Within DFT-PBE, a neutral F vacancy (V_F) in Al1 F3 in Pm-3m (calculated in a cell of 32 atoms) is found to have an avg. 1NN radial relaxation around the defect (+ outward, − inward) of -0.021 Å and a maximum host-atom displacement of 0.033 Å.
an O2 Sn1(0001) slab in P3221 (t_film = 8.5 Å) was studied in DFT-PBE, where its γ_surf equals 0.40 J/m2.
Ge1 Hg2 O4 in Fddd was studied in PBE+D3(BJ), where its atomic volume equals 15.0 Å³ per atom. In experiments on it, the volume is 14.35 Å³/atom (diffraction).
a Hf3 O8 W1(100) slab in Cmmm (t_film = 10.2 Å) was studied in PET-OMat-S (machine-learned potential), where its γ_surf equals 1.25 J/m2.
Within DFT-PBE, a neutral As vacancy (V_As) in Al2 As2 Ga1 P1 in Imm2 (30-atom supercell, elemental reference states) is found to have a formation enthalpy of 3.74 eV.
Within DFT-PBEsol, Mg4 O8 Si1 Sn1 in F-43m is found to have an atomic volume of 10.5 Å³ per atom.
an Al2 Co1 Ni2 Ti1(010) slab in Amm2 (t_film = 6.2 Å) was studied in DFT-PBEsol, where its γ_surf equals 1.91 J/m2.
Within DFT-PBEsol, Cu4 Hf1 Se8 Ti1 Zn2 in C2 is found to have an electron effective mass m* of 0.74 m0.
Within hybrid DFT (HSE06), a free-standing 2D crystal of Pb3 S2 Se2 Sn1 (remark: doubtful: the step to a band edge, which was taken from another method's bands, may not hold here) is found to have an ionisation energy of 4.79 eV.
Cu substituting for Cd in Zn2CdSb2P4 in P-42m (1 in 4) was studied in DFT (LDA) (remark: doubtful: it includes the strain energy of another functional's geometry), where its energy of substitution equals 0.57 eV.
Al1 Ga3 O8 Rb4 in P-4m2 was studied in SevenNet-0+D3(BJ) (machine-learned potential) (remark: doubtful: the cell and its end members may not have kept one structure), where its excess enthalpy over a mechanical mixture of Fd-3m RbAlO2 and Fd-3m RbGaO2 equals -2.963 meV atom⁻¹.
Within r2SCAN+rVV10, a free-standing 2D crystal of Sb2 Sn1 Te4 in R-3m (1L) is found to have an EA of 4.31 eV.